| Formula | Symmetry | System | Functional | Bulk modulus [GPa] | experiment |
|---|---|---|---|---|---|
| SrTe₂ | Pa3̄ | - | DFT (PBE) | 25 | - |
| Cd₂Zn₂S₃Se | P3m1 | - | Stillinger-Weber (force field) | 71 | - |
| Ga₃BAs₄ | P4̄3m | - | DFT (PBE) | 74 | - |
| dibismuth tritelluride | R3̄m | - | DFT-LDA | 50 | bulk modulus = 28.1 GPa (powder, equation-of-state fit below 3.2 GPa) |
| SiPdGe | P31m | - | PET-OMAD-S (machine-learned potential) | 109 | - |
| K2SeBr6 | Fm-3m | - | PET-OMAD-S (machine-learned potential) | 14 | bulk modulus = 16.7 GPa (Brillouin scattering / ultrasonics) |
| AlGa₂P₃ | I4̄m2 | - | GFN1-xTB (tight binding) | 69 | - |
| AgFeHf₂O₆ | R3 | - | PET-OMat-S (machine-learned potential) | 157 | - |
| Ta₆ZrC₇ | Immm | - | PET-OMAD-S (machine-learned potential) | 293 | - |
| wurtzite cadmium(II) telluride | P6₃mc | - | DFT (PBEsol) | 42 | CdTe (cubic ZnS type, F-43m): bulk modulus = 42 GPa (mean cation polyhedral modulus, equals crystal's by symmetry) |
| Pd₂Pt₃ | I4/mmm | - | EAM (force field) | 257 | - |
| NiAs-type MgTe | P63/mmc | - | PET-OMat-S (machine-learned potential) | 46 | - |
| Zn4SSe2Te | Pmm2 | - | Stillinger-Weber (force field) | 81 | - |
| HfZrGe2O8 | C222 | - | SevenNet-0 (machine-learned potential) | 166 | - |
| disodium tin trioxide | Cmcm | - | MACE-MPA-0 (machine-learned potential) | 53 | - |
| Mg₃Zn₄O₇ | R3m | R3m chemical order, 29% hetero-pairs | SevenNet-l3i5 (machine-learned potential) | 124 | - |